r²SCAN predicts that Al2CuNiPt2Ti2 [P-4m2, No. 115] (-3% strain applied along the [001] axis) has a volume of 14.1 Å³/atom.

r2SCAN0+SOC gives HP-bismuth sesquioxide ((0001) plane strained biaxially by -1.6%) a volume of 15.6 Å³/atom. When unstrained Bi2O3 (P-421c) is measured, the volume is 16.91 Å³/atom (diffraction).